Simulation summary

Q: What does DFT (LDA) give for ScLa (P4/mmm)?
A: The atomic volume is 27 Å3/atom.

Q: What does CHGNet 0.3.0 (machine-learned potential) give for LuYO<sub>3</sub> (P3m1) ((0001)-plane biaxial strain: +3%)?
A: The atomic volume is 14 Å3/atom.

Task: estimate the LAK result for Zr<sub>3</sub>SiO<sub>8</sub> (Pmmm).
Answer: conduction-band effective mass 0.92 m_e

Task: estimate the DFT-PBE result for rock-salt BaS (Fm-3m).
Answer: bulk modulus B<sub>0</sub> 42 GPa
In experiments on it, the bulk modulus is 39.42 GPa (powder).

Q: What does MACE-MPA-0 (machine-learned potential) give for SnCdO<sub>3</sub> (R32) ((11-20)-plane biaxial strain: +2%)?
A: The atomic volume is 14 Å3/atom.

Task: estimate the HSE06@PBE result for SrMgHfZrO6 (Pmm2, No. 25) (under an applied pressure of 8 GPa).
Answer: calculated lowest direct band-gap energy E<sub>dir</sub> 4.813 eV

Task: estimate the r2SCAN+D3(BJ)-ATM result for skutterudite Ru<sub>4</sub>LaP<sub>12</sub> (under uniaxial strain of +1% in the [001] direction, other dimensions fixed).
Answer: DOS within ~0.4 eV of E<sub>F</sub> 0.207 states/eV per atom, elastic strain energy 1.599 meV/atom and uniaxial stress σ (positive in tension) 3.204 GPa

Q: What does DFT-PBEsol give for ordered Sn<sub>0.25</sub>Si<sub>0.75</sub> (R3m) ((0001)-plane biaxial strain: +1.5%)?
A: The calculated lowest direct band-gap energy E<sub>dir</sub> is 0.205 eV.

Q: What does MACE-MPA-0 (machine-learned potential) give for SnZrSe<sub>4</sub> (I-4) (remark: doubtful: it relaxed to a cell whose proportions differ from the given one's by over 8%)?
A: The C11 is 14.00 GPa, the C12 is 0.05 GPa, the C13 is 4.47 GPa, the C33 is 9.18 GPa and the C44 is -1.62 GPa.

Task: estimate the DFT-PBE result for SrHgN (P4<sub>2</sub>/mmc).
Answer: heat of formation -0.1 eV atom⁻¹

Task: estimate the DFT (LDA) result for Sn<sub>2</sub>Ni<sub>3</sub>Sb<sub>2</sub> (C2/m).
Answer: shortest Ni–X distance (X in the first shell) 2.477 Å and longest Ni bond length in the first coordination shell 2.818 Å

Q: What does PET-MAD-S 1.6 (machine-learned potential) give for TiCoSi (Pnma) (-1.5% uniaxial strain along [010])?
A: The atomic volume is 13 Å3/atom.

Q: What does DFT-PBEsol give for Ge<sub>2</sub>N<sub>2</sub>O (Cmc2<sub>1</sub>) ((001)-plane biaxial strain: +1%)?
A: The conduction-band effective mass is 0.31 m_e.

Q: What does DFT-PBEsol give for BiRbK2Br6 (Fm-3m) (with the lattice vectors of K2RbBiI6)?
A: The calculated E<sub>g</sub> is 3.3 eV.

Q: What does PBE+U give for Ga<sub>2</sub>Pd<sub>4</sub>Gd<sub>4</sub>Si (C2/c)?
A: The heat of formation is -0.8 eV atom⁻¹.

Q: What does HSE06@PBE give for Na<sub>2</sub>K<sub>2</sub>OI<sub>2</sub> (I4/mmm) ((001)-plane biaxial strain: +3.6%)?
A: The calculated lowest direct band-gap energy E<sub>dir</sub> is 2.967 eV.

Q: What does RPBE give for PbSi3C2Ge2 (Cm)?
A: The DOS within ~0.2 eV of E<sub>F</sub> is 0.237 states/eV per atom.

Q: What does GFN1-xTB (tight binding) give for GeSi5N8 (Pm) (+0.8% uniaxial strain along [100])?
A: The atomic volume is 12 Å3/atom.

Task: estimate the SCAN result for rhombohedral FeBiO<sub>3</sub> (uniaxially strained by +2% along [0001]).
Answer: calculated E<sub>g</sub> 1.8 eV

Task: estimate the PBE0 result for Hg<sub>3</sub>SSe<sub>2</sub> (I-4m2) (remark: doubtful: the run may have ended in a false, metastable or unconverged electronic or spin state).
Answer: calculated E<sub>g</sub> 0.3 eV

Task: estimate the DFT (r2SCAN) result for D03-ordered AlFe<sub>3</sub> (remark: doubtful: the average over energy may be far from the value at the Fermi level itself, and can even change the other way).
Answer: DOS within ~0.2 eV of E<sub>F</sub> 0.955 states/eV per atom and degree of spin polarisation around E<sub>F</sub> -64.41 %

Q: What does DFT-PBE give for ordered W<sub>0.5</sub>Mo<sub>0.5</sub> (Cmmm) ((001)-plane biaxial strain: -2%) (remark: doubtful: the k-mesh, or the interpolation on it, may be too coarse)?
A: The DOS within ~0.2 eV of E<sub>F</sub> is 0.569 states/eV per atom.

Q: What does DFT-PBE give for Pb<sub>4</sub>HgPd (I422) (under uniaxial strain of +2% in the [001] direction, other dimensions fixed)?
A: The DOS within ~0.2 eV of E<sub>F</sub> is 0.422 states/eV per atom, the elastic strain energy is 2.382 meV/atom and the uniaxial stress σ (positive in tension) is 1.417 GPa.

Q: What does HSE06@PBE give for AlIn<sub>5</sub>N<sub>6</sub> (R3) (-3.6% biaxial strain in (0001), no Poisson relaxation)?
A: The calculated lowest direct band-gap energy E<sub>dir</sub> is 1.269 eV.